r2SCAN meta-GGA predicts that Cu7Al (Fm-3m) has a cell volume per atom of 11.8 Å³ per atom.

SevenNet-0 (machine-learned potential) gives Nb2Co (P-3m1) a cell volume per atom of 15.8 Å³ per atom.

r²SCAN+D4 predicts that C8H5ClP4 (P-1) has a cell volume per atom of 13.9 Å³ per atom.

DFT (PBEsol) predicts that AuSnSb (F-43m) has a cell volume per atom of 25.4 Å³ per atom.

MACE-MPA-0 (machine-learned potential) gives Sn3Ge2Si7 (P3m1) a cell volume per atom of 24.4 Å³ per atom.

r2SCAN meta-GGA gives Cu3Ag2Sn (Amm2) (+3.6% uniaxial strain along [100]) a cell volume per atom of 15.3 Å³ per atom.

SevenNet-l3i5 (machine-learned potential) gives Hf2Mo3Fe (R-3m) a cell volume per atom of 17.2 Å³ per atom.

EAM (force field) predicts that Ti6MoFe (I4/mmm) (+2.25% strain applied along the [001] axis) has a cell volume per atom of 16.5 Å³ per atom.

MACE-MPA-0 (machine-learned potential) gives Mg2Hg2S3Se (Cmm2) a cell volume per atom of 26.1 Å³ per atom.

HSE06 hybrid DFT gives ZnNbVO6 (Cm) a cell volume per atom of 11.7 Å³ per atom.

DFT (PBEsol) predicts that lead(II) oxide (Fm-3m) has a cell volume per atom of 17.4 Å³ per atom. Experiment gives PbO (P4/nmm) a volume of 19.84 Å³/atom (diffraction).

PET-OMat-S (machine-learned potential) gives Pb2Mg4SSe5 (P3m1) a cell volume per atom of 30.0 Å³ per atom.

r²SCAN+D3(BJ) predicts that C6H14AgN4O12 (P-1) has a cell volume per atom of 9.1 Å³ per atom.

PET-OMat-S (machine-learned potential) gives Mg2Sc6O (Fm-3m) (biaxially strained by -1.5% in the (110) plane) a cell volume per atom of 20.6 Å³ per atom.

SevenNet-l3i5 (machine-learned potential) predicts that Ti2Rh2Co2ZnAl (P-4m2) (P-4m2 ordered phase, 33% dissimilar pairs) has a cell volume per atom of 13.4 Å³ per atom.

r²SCAN+D3(BJ) gives C3S8 (P-1) (at p = 6 GPa) a cell volume per atom of 16.5 Å³ per atom. Experimentally, C3S8 (P-1) at ambient pressure has a volume of 20.98 Å³/atom (diffraction).